Simulation summary

At the rVV10 level, the (010) facet of Si2GeN4 (P21/m) (7.5 Å film) shows an E_vac − E_VBM of 5.96 eV.

According to PBEsol, the (010) facet of ZrPtSi2 (Pmc21) (13.9 Å film) has a surface energy per unit area of 2.53 J m-2.

When Cu (Fm-3m) is measured, the volume is 11.79 Å³/atom (293 K, diffraction). According to PBEsol, Cu (Fm-3m) has a cell volume per atom of 11.4 Å3/atom.

At the PBE level, the (11-20) surface of RbLaO2 (R-3m) (3.8 Å film) shows an E_vac − E_VBM of 3.35 eV.

At the PBEsol level, the (11-20) facet of TiNbC2 (R-3m) (4.6 Å film) shows an average nearest-neighbor distance ⟨d_NN⟩ of 2.132 Å, a height difference between the highest and lowest nuclei in the film of 3.102 Å and a minimum atomic pair distance r_min of 2.072 Å.

According to PBEsol, a F substitutional on O (F(O)) (site 1 of 8) in ordered ZnIn0.5Al1.5O4 (P1) (1 in 16) has a lattice parameter a of 3.184 Å, a b-axis length of 5.543 Å, a cell length c of 8.727 Å, an average distance from the dopant site to its 4 nearest neighbors of 2.236 Å and a change in cell volume per atom of 2.271 %.

Experiment gives bulk Sb2Se3 (orthorhombic, Pnma) a band gap of 1.2 eV (0 K, approximate). According to r²SCAN+D3(BJ), a two-dimensional structure of orthorhombic Sb2Se3 (2 layers) has a computed band-gap energy of 1.04 eV.

At the LDA level, a Cd substitutional on In (Cd(In)) in ordered In0.5Ga0.5S (R3m) (1 in 7) (remark: doubtful: it includes the strain energy of another functional's geometry) shows a ΔE_sub of 0.98 eV.

Experiment gives Ge (Fd-3m) a volume of 22.64 Å³/atom (298 K, diffraction). According to r2SCAN, diamond-cubic Ge (Fd-3m) has a cell volume per atom of 22.8 Å3/atom.

According to LDA, AuAg (R-3m) has an electronic density of states near the Fermi level (within about 0.4 eV) of 0.278 states/eV per atom.

According to HSE06+D3(BJ), an In substitutional on Cd (In(Cd)) (site 1 of 5) in ordered CdS0.6Se0.4 (R3m) (6.67% In) has a computed maximum bandgap in the neighbourhood of the Fermi energy of 1.256 eV and a computed HOMO-LUMO energy gap ΔE_HL of 0.000 eV.

According to PBE0, a neutral S antisite on the Tl site (S(Tl)) (6-fold site) in Tl3NbS2Se2 (Fmm2) (32-atom cell) has a computed maximum bandgap in the neighbourhood of the Fermi energy of 1.866 eV, a computed HOMO-LUMO energy gap ΔE_HL of 1.363 eV, a net spin magnetic moment per cell of 1 μ_B and a maximum site-projected spin moment of 0.275 μ_B.

At the GLLB-SC level, Pb6S5Se (C2/m) shows a computed band-gap energy of 0.83 eV.

According to LDA (VWN), 1T-CoTe2 has an electronic density of states near the Fermi level (within about 0.2 eV) of 0.524 states/eV per atom and an avg. Fermi velocity v_F of 5.504 10⁵ m/s.

According to r²SCAN+D3(BJ)-ATM, a neutral Cu-site vacancy (V(Cu)) in orthorhombic CuTe (32-atom cell) has an electronic density of states near the Fermi level (within about 0.4 eV) of 0.406 states/eV per atom.

According to PBEsol, a neutral Nb vacancy (next to 3 C and 3 N) in Ta2Nb3CN4 (Cm) (30-atom cell) has an electronic density of states near the Fermi level (within about 0.4 eV) of 0.288 states/eV per atom.